Calculated properties

formula	symmetry	functional	remark	bulk modulus [GPa]	lab value
Al3InGa2Te6	Cm	PET-OMat-S (machine-learned potential)	-	19	-
AlAs2GaIn2P2	P2, no. 3	PET-OMAD-S (machine-learned potential)	-	65	-
NbO10Ta2V	Pm, no. 6	PET-OMAD-S (machine-learned potential)	-	63	-
CoNi3	Imm2, no. 44	r²SCAN	-	223	-
Ag3CuPd6Sb2	Cm, no. 8	PET-OMAD-S (machine-learned potential)	-	144	-
HgSeTe2Zn2	Cm, no. 8	PET-MAD-S 1.6+D3(BJ) (machine-learned potential)	-	50	-
CaLi4Sc3	Cmmm, no. 65	GGA-PBEsol	-	31	-
HfSi2O6	C2/c	GGA-PBEsol	-	98	-
Ca4MgS5	Immm	r²SCAN	-	64	-
Ge4Hf4Mo3Ta	Pm, no. 6	MACE-MPA-0 (machine-learned potential)	-	186	-
AlLuMgO4	R3m, no. 160	GGA-PBEsol	-	162	-
Y2Hf2Ir3	R-3m	MACE-MPA-0 (machine-learned potential)	-	92	-
Bi4Sc5Se	I4/mmm, no. 139	GGA-PBEsol	-	68	-
Sn2Ta	I4/mcm, no. 140	HSE	-	114	-
Li2O4PdZn	P2/m, no. 10	GGA-PBEsol	-	118	-
CaClI5RbV	P1, no. 1	PET-OMat-S (machine-learned potential)	-	9	-
NiSi	Pmmn	HSE	-	190	bulk modulus 162 GPa (powder, 300 K, diamond anvil cell XRD to 44 GPa)
Ge4Se5O3	P1	MACE-MPA-0 (machine-learned potential)	-	19	-
Al3Y3Zn2	Cmcm, no. 63	GGA-PBEsol	-	75	-
Co3NiV2	C2, no. 5	MACE-MPA-0 (machine-learned potential)	-	213	-
Cu3Ga4GeSr2	P-4m2, no. 115	SevenNet-0 (machine-learned potential)	-	57	-
BaCoF6	R-3m, no. 166	GGA-PBEsol	doubtful	57	-
NaAuC2	P4/mmm	r²SCAN	-	52	-
MgPd4Pt4	I4/mmm, no. 139	EAM (force field)	-	190	-